Within HSE03, trigonal PbRuTeO6 (P312) is found to have a maximum spin magnetic moment on a single atom of 1.530 μ_B. Within r²SCAN, the (11-20) face of trigonal FeCo4Ni (P3m1) (6.1 Å thick film) is found to have a maximum spin magnetic moment on a single atom of 3.216 μ_B. tetragonal Mn6ZnGeN2 (P4/mmm) was studied in HSE12s, where its maximum spin magnetic moment on a single atom equals 4.013 μ_B. Within HSEsol, the (010) face of orthorhombic barium vanadium trisulfide (17.1 Å thick film) is found to have a maximum spin magnetic moment on a single atom of 1.079 μ_B. Within GGA-PBEsol, Bi_Ag in α-silver gallate (1 out of 13) (remark: doubtful: two programs disagree under PBEsol) is found to have a maximum spin magnetic moment on a single atom of 0.203 μ_B. Within r2SCAN+rVV10, the (110) surface of MnBiO4 (I41/amd) (10.2 Å film) is found to have a maximum spin magnetic moment on a single atom of 1.903 μ_B. rhombohedral KRb2TiCl6 (R-3) was studied in r²SCAN, where its maximum spin magnetic moment on a single atom equals 0.875 μ_B and its excess enthalpy over a mechanical mixture of R-3 K3TiCl6 and R-3 Rb3TiCl6 equals -13.80 meV atom⁻¹. The (11-20) surface of RbGdO2 (R-3m) (7.0 Å film) was studied in HISS, where its maximum spin magnetic moment on a single atom equals 6.902 μ_B. ilmenite nickel titanium oxide was studied in LDA+U (remark: not the ground state), where its maximum spin magnetic moment on a single atom equals 1.711 μ_B. Experimentally, NiTiO3 (R-3) has an ordered moment of 2.3 μB (for Ni, neutron diffraction). monoclinic Ca2MnV2O8 (C2/m) was studied in HSE, where its maximum spin magnetic moment on a single atom equals 2.733 μ_B and its excess enthalpy over a mechanical mixture of C2/m Ca2V3O8 and C2/m Ca2Mn3O8 equals -7.730 meV atom⁻¹. The (100) face of orthorhombic Ti2VO6 (Pnnm) (4.7 Å thick film) was studied in HSE12s, where its maximum spin magnetic moment on a single atom equals 0.821 μ_B. Within HSE, monoclinic BaSr2IrO6 (C2/m) is found to have a maximum spin magnetic moment on a single atom of 1.750 μ_B. Vac_Mo^{0} in tetragonal VNbMo2O10 (P4mm) (28-atom supercell) was studied in r²SCAN, where its maximum spin magnetic moment on a single atom equals 0.316 μ_B. orthorhombic CrMnO2F2 (Cmmm) was studied in HSEsol, where its maximum spin magnetic moment on a single atom equals 3.489 μ_B. Within r²SCAN, hexagonal KPuCO5 (P63/mmc) is found to have a maximum spin magnetic moment on a single atom of 3.283 μ_B. monoclinic SrVO3 (P21/m) was studied in HSEsol, where its maximum spin magnetic moment on a single atom equals 0.801 μ_B. Within r²SCAN, W substituting for Si in Zn2SiO4 (I-42d) (1 in 4) (remark: doubtful) is found to have a maximum spin magnetic moment on a single atom of 0.846 μ_B. The (010) face of monoclinic Ba2CoN2 (C2/m) (5.6 Å thick film) was studied in HSE (remark: doubtful: the cells may be in different spin or electronic states, so their differences needn't come from the stated change), where its maximum spin magnetic moment on a single atom equals 1.257 μ_B. Within HSE, monoclinic CeY3S6 (P21/m) is found to have a maximum spin magnetic moment on a single atom of 0.973 μ_B. Within HSE, the (010) face of monoclinic LaVOSe2 (C2/m) (5.8 Å thick film) is found to have a maximum spin magnetic moment on a single atom of 2.605 μ_B. The (010) face of monoclinic iron(III) arsenate (12.2 Å thick film) was studied in r²SCAN (remark: not the ground state), where its maximum spin magnetic moment on a single atom equals 3.965 μ_B. The (100) surface of Cs2MoOF5 (I4mm) (12.9 Å film) was studied in LDA, where its maximum spin magnetic moment on a single atom equals 0.792 μ_B. The (11-20) face of trigonal CsYMnBr6 (P312) (14.0 Å thick film) was studied in r²SCAN, where its maximum spin magnetic moment on a single atom equals 4.615 μ_B. Within r²SCAN, the (10-10) face of gamma-manganese monoselenide (7.2 Å thick film) (remark: not the ground state) is found to have a maximum spin magnetic moment on a single atom of 4.493 μ_B. orthorhombic CoTeMoO6 (P21212) was studied in PBEsol+SOC (remark: not the ground state), where its maximum spin magnetic moment on a single atom equals 2.585 μ_B and its largest single-atom μ_orb (magnitude) equals 0.154 μ_B. Measurements on CoTeMoO6 (P21212) find an ordered moment of 3.444 μB (single crystal, for Co, 5 K, single-crystal neutron diffraction). Within r²SCAN, orthorhombic potassium trifluoromanganate (KMnF3) (Pnma) (remark: not the ground state) is found to have a maximum spin magnetic moment on a single atom of 4.428 μ_B. Experiment gives KMnF3 (Pnma) an ordered moment of 4.8 μB (for Mn, give or take 0.2, at 10 K, by neutron diffraction, on a powder). The (10-10) face of rhombohedral CoSnF6 (R-3) (7.6 Å thick film) was studied in HSE, where its maximum spin magnetic moment on a single atom equals 2.721 μ_B. The (100) face of orthorhombic MnCr2TeO8 (Cmmm) (9.5 Å thick film) was studied in HSE (remark: not the ground state), where its maximum spin magnetic moment on a single atom equals 2.802 μ_B. Co_Sn in rock-salt tin(II) selenide (Fm-3m) (x_Co = 3.7%) was studied in GGA-PBEsol, where its maximum spin magnetic moment on a single atom equals 2.014 μ_B. Within HSE, the (110) face of tetragonal NiBiO4 (I41md) (9.5 Å thick film) is found to have a maximum spin magnetic moment on a single atom of 1.043 μ_B. Na_La^{0} (site 1 of 2) in rhombohedral NaLa2TaO6 (R3) (30-atom supercell) was studied in LDA (remark: doubtful: the cell, or its vacuum, may be too small for this result), where its maximum spin magnetic moment on a single atom equals 0.608 μ_B. Within rev-vdW-DF2, trigonal VRe2O8 (P-3m1) is found to have a maximum spin magnetic moment on a single atom of 1.535 μ_B.